| compound | space group | system | observed | functional | remark | result |
|---|---|---|---|---|---|---|
| BaPbZr2O6 | Amm2, orthorhombic | - | - | DFT (PBE) | - | electron effective mass 0.64 m_e |
| NaAg4Bi2 | R-3m | - | - | SCAN | - | electronic DOS in a window of about ±0.2 eV centered on the Fermi energy 0.283 states/eV per atom |
| ordered Zr0.25Hf0.75N | Cmmm, orthorhombic | - | - | PET-OMat-S (machine-learned potential) | - | wavenumber of the lowest-lying optical phonon at the Brillouin zone centre (negative if imaginary) 111.3 cm⁻¹ |
| beta-Si3N4 | P63/m, hexagonal | - | - | DFT (PBEsol) | - | total-energy difference E − E_Fd-3m -76.78 meV atom⁻¹ |
| NiBr2 | R-3m, rhombohedral | - | formation enthalpy = -212 kJ/mol (298.15 K, solution calorimetry in HCl) | rev-vdW-DF2 | - | formation energy from the elements -0.60 eV atom⁻¹ |
| melilite-type Sr2MgSi2O7 | - | - | formation enthalpy = -921.74 kcal/mol, or -3.3309 eV/atom (298 K) | LAK | doubtful: it includes the strain energy of another functional's geometry | formation energy from the elements -3.30 eV atom⁻¹ |
| WSnSe4 | - | sheet | - | DFT-LDA | - | formation energy from the elements -0.21 eV atom⁻¹ |
| ZrNiSi4 | P2/c, monoclinic | - | - | DFT (PBEsol) | - | electronic DOS in a window of about ±0.4 eV centered on the Fermi energy 0.303 states/eV per atom |
| Li4Fe3CoS8 | R-3m | - | - | DFT-LDA | - | electronic DOS in a window of about ±0.4 eV centered on the Fermi energy 0.594 states/eV per atom; spin polarisation near the Fermi level -69.26 %; largest on-site spin moment 0.938 μ_B |
| MgZnSSe | P3m1 | - | - | DFT (PBEsol) | - | volume per atom 22.5 A^3/atom |
| cadmoselite (CdSe) | - | +1.6% biaxial strain in (0001), no Poisson relaxation | - | DFT (PBEsol) | - | wavenumber of the lowest-lying optical phonon at the Brillouin zone centre (negative if imaginary) 36.08 cm⁻¹ |
| ordered W0.5Mo0.5O3 | P4/mmm, tetragonal | P = 4 GPa | - | vdW-DF-cx | - | volume per atom 13.7 A^3/atom |
| ordered Ge0.1Si0.9 | I-4m2, tetragonal | - | - | PW91 | - | electron effective mass 0.27 m_e |
| ordered In0.8Ga0.2P0.8As0.2 | Cm, monoclinic | (001)-plane biaxial strain: -2% | - | DFT (PBEsol) | - | length of lattice vector a 21.02 Å; lattice parameter b 4.036 Å; unit-cell parameter c 5.937 Å; theoretical density 4.984 g/cm³; mean distance to the closest neighbouring atom 2.464 Å; d_min(As–first shell) 2.582 Å |
| LiAuS | Fddd, orthorhombic | (100)-plane biaxial strain: +1% | - | HSE06@PBE | - | calculated minimum vertical band gap 2.136 eV |
| Ta3Nb3C4 | P3m1 | - | - | DFT (PBEsol) | - | electronic DOS in a window of about ±0.4 eV centered on the Fermi energy 0.345 states/eV per atom |
| NiAl | C2/m, monoclinic | (010)-plane biaxial strain: +2% | unstrained NiAl (Pm-3m): density = 5.86 g/cm³ | r2SCAN meta-GGA | - | length of lattice vector a 11.33 Å; lattice parameter b 2.660 Å; unit-cell parameter c 5.146 Å; theoretical density 5.701 g/cm³; mean distance to the closest neighbouring atom 2.460 Å; d_min(Ni–first shell) 2.453 Å |
| SiC7 | P-43m | +0.8% biaxial strain in the (001) plane | - | DFT (PBE) | - | wavenumber of the lowest-lying optical phonon at the Brillouin zone centre (negative if imaginary) 524.1 cm⁻¹ |
| PtAl3 | P4/mmm | - | - | revTPSS | - | electronic DOS in a window of about ±0.2 eV centered on the Fermi energy 0.326 states/eV per atom; ⟨v_F⟩ 8.419 10⁵ m/s |
| ScBi2SbTe6 | R3m, rhombohedral | +2.4% biaxial strain in (0001), no Poisson relaxation | - | DFT-LDA | - | hole effective mass (harmonic mean over directions) 0.176 m_e |
| TaWSe4 | P-6m2, hexagonal | - | - | TPSS | - | electronic DOS in a window of about ±0.2 eV centered on the Fermi energy 0.417 states/eV per atom |
| ordered Ba0.5Sr0.5Ti0.5Hf0.5O3 | I-4, tetragonal | (110)-plane biaxial strain: -2% | - | HSE06 hybrid DFT | - | calculated band gap E_g 4.16 eV |
| SiSSe | P1 | - | - | PET-OMat-S (machine-learned potential) | - | volume per atom 25.6 A^3/atom |
| SrPbZr2O6 | Pmm2, orthorhombic | at the lattice parameters of BaPbZr2O6 | - | DFT-LDA | - | average Sr-site bond length (12 nearest neighbors) 2.911 Å |